Calculated properties

## FrCsAt2 (space group P4/mmm)
optB86b-vdW results
enthalpy of formation: -1.58 eV atom⁻¹

## Mo8SiGe3 (space group P422)
GGA-PBEsol results
bulk modulus K: 240 GPa

## cesium sodium rhodium fluoride (Cs2NaRhF6) (space group Fm-3m), under biaxial strain of +3% in the (001) plane
r2SCAN meta-GGA results
strain energy: 5.879 meV per atom
direction-averaged in-plane stress σ_ip (positive for tension): 1.765 GPa

## TiMoCN (space group P-3m1)
r2SCAN meta-GGA results
near-Fermi-level density of states (DOS, window half-width ≈ 0.2 eV): 0.558 states/eV per atom

## ZnCu4S4Te (space group I-4)
GGA-PBEsol results
volume: 18.6 Å3/atom

## Ta2Fe3Ni (space group R-3m)
PET-OMat-S (machine-learned potential) results
enthalpy of formation: -0.22 eV atom⁻¹

## Ta4Nb3 (space group P6/mmm)
LDA+SOC results
computed band-gap energy: 0.00 eV

## 3R-CuAlO2, uniaxially strained by +1.6% along [11-20]
HSE06 hybrid DFT results
computed minimum vertical band gap: 4.008 eV

## IBrCl2 (space group P-1), at 4 GPa
r²SCAN+D3(BJ) results
remark: without LO-TO splitting
highest Γ-point phonon frequency: 320 cm^-1

## sodium aluminum selenide (NaAlSe2) (space group I4/mcm)
evGW@r²SCAN results
computed band-gap energy: 4.21 eV

## ZrPd2Au (space group I4/mmm), at 10 GPa
HSE06 hybrid DFT results
computed band-gap energy: 0.00 eV

## cadmium molybdenum fluoride (CdMoF6) (space group R-3), constrained to the ZnMoF6 lattice
GGA-PBEsol results
computed band-gap energy: 0.00 eV

## zirconium titanium telluride (Zr3Ti3Te4) (space group Amm2), uniaxially strained by +2% along [100]
DFT-LDA results
strain energy: 4.684 meV per atom
uniaxial tensile stress (negative in compression): 3.259 GPa

## Ta5TiC3 (space group P3m1)
HSE06 hybrid DFT results
remark: doubtful: it includes the strain energy of another functional's geometry
enthalpy of formation: -0.78 eV atom⁻¹

## In2GaAlP3Sb (space group Cm), -1% biaxial strain in the (001) plane
GGA-PBEsol results
lowest zone-center optical phonon frequency (negative if imaginary): 53.53 cm^-1

## Al2Ga2SbAs3 (space group Pmm2), under biaxial strain of +1.5% in the (001) plane
GFN1-xTB (tight binding) results
strain energy: 2.360 meV per atom
direction-averaged in-plane stress σ_ip (positive for tension): 1.023 GPa

## YHBr2 (space group P6_3/mmc), under biaxial strain of -1.2% in the (0001) plane
rVV10 results
lowest zone-center optical phonon frequency (negative if imaginary): 19.90 cm^-1

## Sc4O4IBr3 (space group Cm)
r²SCAN+D3(BJ) results
enthalpy of formation: -3.10 eV atom⁻¹

## BaSr intermetallic (space group P6_3/mmc)
HSE06 hybrid DFT results
remark: doubtful: it includes the strain energy of another functional's geometry
enthalpy of formation: 0.02 eV atom⁻¹

## hafnium gallium carbide (Hf2GaC) (space group R-3m), uniaxially strained by +0.75% along [11-20]
MS-B86bl results
near-Fermi-level density of states (DOS, window half-width ≈ 0.2 eV): 0.274 states/eV per atom
avg. Fermi velocity v_F: 6.558 10⁵ m/s

## Sn2HfSiO6 (space group R3), -3% biaxial strain in the (0001) plane
rVV10 results
lowest zone-center optical phonon frequency (negative if imaginary): 113.0 cm^-1

## KYSeTe (space group R3m)
r2SCAN meta-GGA results
volume: 32.3 Å3/atom

## chalcopyrite AgInSe2, uniaxially strained by -1.5% along [110]
PET-OMAD-S (machine-learned potential) results
volume: 27.2 Å3/atom
lab value: unstrained AgInSe2 (I-42d): volume 27.27 Å³/atom (diffraction)

## KLi2SbSeS3 (space group Cm)
GGA-PBEsol results
static k value: 8.3